compound; space group; system; method; volume per atom [A^3/atom]; lab value
AlSc₂Y₃N₆; #156; [112̄0] axis strained uniaxially by -2.4%; GGA-PBE; 12.5; -
In₃PAs₂; #156; -; GFN1-xTB (tight binding); 27.5; -
GeSi2O6; C2; +1% uniaxial strain along [100]; rigid-ion Morse (force field); 13.8; -
hexagonal boron nitride; -; at p = 1 GPa; r2SCAN+rVV10; 8.6; BN (P63/mmc) at ambient pressure: volume 9.04 Å³/atom (diffraction)
HfNbC2; P4/mmm; -0.8% biaxial strain in the (100) plane; r²SCAN; 11.7; -
alpha-alumina; #167; at p = 15 GPa; GGA-PBEsol; 8.1; Al2O3 (R-3c) at ambient pressure: volume 8.47 Å³/atom (300 K, diffraction)
Pb₆Mn₃Sr; #63; -; GGA-PBE; 26.8; -
Ni₄CoSi₁₀; #87; -; GFN1-xTB (tight binding); 15.0; -
TiZr2Zn; R-3m; -; SevenNet-l3i5 (machine-learned potential); 19.8; -
indium phosphate; #152; -; GGA-PBEsol; 14.0; InPO4 (Cmcm): volume 11.75 Å³/atom (diffraction)
CsPbBr2I; P4/mmm; +1.6% biaxial strain in the (100) plane; PET-OMat-S (machine-learned potential); 47.6; -
ordered GaAs₀.₂₅Sb₀.₇₅; #160; -; PET-OMat-S (machine-learned potential); 28.5; -